Calculated properties

compound	space group	expt.	method	result
monoclinic rubidium cobalt oxide Rb3Co2O5	P21/m, No. 11	-	r²SCAN+U	density 4.06 g/cm³; energy above competing phases 21 meV/atom
cubic TlCs2SbCl6	Fm-3m, No. 225	-	HSE06 hybrid DFT	calculated least direct gap 2.06 eV
triclinic barium silver iron sulfide Ba3AgFeS5	P-1, No. 2	-	r²SCAN+rVV10	energy of formation -1.63 eV per atom
orthorhombic lutetium vanadium oxide LuVO3	Pnma, No. 62	ordered moment 1.18 μB (distorted perovskite, for V, 4.2 K, neutron diffraction)	r2SCAN meta-GGA	largest atomic moment 1.50 μB; magnetisation 0.43 T; lead of parallel spins over the best other order 4 meV per magnetic atom
triclinic indium hafnium tantalum oxide InHfTaO6	P-1, No. 2	-	r²SCANh	volume 11.4 Å³ per atom
orthorhombic MnBiS2Cl	Pnma, No. 62	-	r2SCAN meta-GGA	net moment 0.00 μB per atom
B4O3N2	Imm2	-	AFQMC on cohesion (with the RPA's size correction)	cohesive energy by AFQMC 6.64 eV per atom; share of the cohesive energy that comes from correlation 30 %
TbHf2B6	P6/mmm	-	DFT (PBE)	volume 10.7 Å³ per atom
triclinic silver manganese vanadium oxide Ag3MnV2O8	P-1, No. 2	-	r²SCAN+U	density 5.58 g/cm³; energy above competing phases 1 meV/atom
tetragonal nickel iron selenide NiFeSe2	P4/nmm, No. 129	-	r2SCAN meta-GGA	energy of formation -0.32 eV per atom
tetragonal copper gallium chloride CuGaCl4	P-42c, No. 112	volume 24.90 Å³/atom (288 K, diffraction)	HSE06 hybrid DFT	volume 27.1 Å³ per atom
ZnGe2As2	I41/amd	-	r2SCAN meta-GGA	net moment 0.00 μB per atom
CuPt3O6	Cmmm	-	r2SCAN meta-GGA	energy of formation -0.65 eV per atom
cubic manganese iridium phosphide MnIrP	F-43m, No. 216	-	r2SCAN meta-GGA	largest atomic moment 3.29 μB; magnetisation 0.76 T; size of the spin polarisation at Fermi level 99 %; lead of parallel spins over the best other order 78 meV per magnetic atom
monoclinic cesium manganese vanadium oxide Cs2Mn2V3O11	Cm, No. 8	-	r²SCAN+U	energy of formation -2.27 eV per atom
orthorhombic titanium vanadium nitride Ti2VN3	Immm, No. 71	-	DFT (PBE)	density 5.61 g/cm³; energy above competing phases 62 meV/atom; cohesive energy 6.77 eV/atom; states at Fermi level 0.51 per eV per atom
full-Heusler BiAuSr2	-	-	HSE06 hybrid DFT	calculated band gap 0.65 eV
trigonal lanthanum silver mercury arsenide LaAgHgAs2	P3m1, No. 156	-	r²SCAN+rVV10	volume 24.0 Å³ per atom
monoclinic Sb2SeS2	P21, No. 4	-	an optimally tuned hybrid (PBE-based, with a spin-orbit correction)	calculated excess of the least direct gap over the band gap, by the optimally tuned hybrid 0.00 eV
orthorhombic cesium calcium tribromide	Cmcm, No. 63	-	HSE06 hybrid DFT	calculated least direct gap 5.75 eV
alpha-BiB3O6	C2	volume 11.13 Å³/atom (diffraction)	r²SCAN+D4	volume 11.0 Å³ per atom
monoclinic Re-Ni-Os compound ReNiOs	P21/m, No. 11	-	r2SCAN meta-GGA	volume 13.1 Å³ per atom
hexagonal magnesium nickel germanide MgNi6Ge6	P6/mmm, No. 191	-	r2SCAN meta-GGA	energy of formation -0.21 eV per atom
Pd2SeCl2	Imm2	-	r²SCAN+rVV10	net moment 0.00 μB per atom
Li3Pd4In4	P3m1	-	r²SCAN+rVV10	energy of formation -0.53 eV per atom
Ca2Co3Ge5	Ibam	-	r2SCAN meta-GGA	largest atomic moment 1.02 μB; magnetisation 0.08 T; size of the spin polarisation at Fermi level 3 %; lead of parallel spins over the best other order 2 meV per magnetic atom
monoclinic sodium bismuth magnesium oxide Na3BiMg2O6	C2/m, No. 12	-	r2SCAN meta-GGA	energy of formation -2.02 eV per atom
tetragonal CuRbCl2F	I4/mcm, No. 140	-	r2SCAN meta-GGA	density 3.66 g/cm³; energy above competing phases 24 meV/atom; cohesive energy 3.31 eV/atom
orthorhombic Gd-Rh-Bi compound GdRhBi	Pnma, No. 62	-	r2SCAN meta-GGA	bulk modulus 103 GPa
monoclinic thallium tetrachloroaurate	C2/c, No. 15	-	HSE06 hybrid DFT	calculated band gap 2.46 eV
orthorhombic lead manganese oxide Pb2Mn7O9	Immm, No. 71	-	r²SCAN+U	energy of formation -1.76 eV per atom
NaCl-type thallium monobromide	-	TlBr (Pm-3m): density 7.57 g/cm³ (single crystal, 293 K), cohesive energy 2.4 eV per atom	r²SCAN+rVV10	density 6.56 g/cm³; energy above competing phases 33 meV/atom; cohesive energy 2.84 eV/atom